Calculated properties

rhombohedral TlPt2Se3 (R-3m, No. 166) | r²SCAN+rVV10 | atomic volume 24 Å³ per atom
NaCu4S4 (P-3m1) | r2SCAN | atomic volume 17 Å³ per atom
hexagonal SrPd2Ga (P63/mmc, No. 194) | r2SCAN | atomic volume 22 Å³ per atom
orthorhombic Ba8Hf7TiO24 (Amm2, No. 38) | r2SCAN | atomic volume 14 Å³ per atom
rhombohedral AcPaC2 (R-3m, No. 166) | r2SCAN | atomic volume 19 Å³ per atom
natrotantite (Na2Ta4O11) | r2SCAN | atomic volume 12 Å³ per atom; vs experiment: volume 11.99 Å³/atom (diffraction)
trigonal TlPbBO3 (P3, No. 143) | r2SCAN | atomic volume 20 Å³ per atom
β-SrCN2 | r²SCAN+rVV10 | atomic volume 17 Å³ per atom; vs experiment: volume 17.12 Å³/atom (293 K, diffraction)
monoclinic PSCl (P21/c, No. 14) | HSE06+D3 | atomic volume 24 Å³ per atom
trigonal Ca2LaH7 (P3m1, No. 156) | r2SCAN | atomic volume 13 Å³ per atom
trigonal Sn2Te3I4 (P-3m1, No. 164) | rev-vdW-DF2 | atomic volume 38 Å³ per atom
trigonal Ca2MgSb2 (P-3m1, No. 164) | r²SCAN+rVV10 | atomic volume 30 Å³ per atom
orthorhombic Li2VO3 (Imm2, No. 44) | r²SCAN+U | atomic volume 9 Å³ per atom
rhombohedral Al3PS6 (R-3, No. 148) | r2SCAN | atomic volume 18 Å³ per atom
orthorhombic Rb3KPd2O4 (Pmm2, No. 25) | r2SCAN | atomic volume 17 Å³ per atom
tetragonal BaSrSn (P4/nmm, No. 129) | r²SCAN+rVV10 | atomic volume 42 Å³ per atom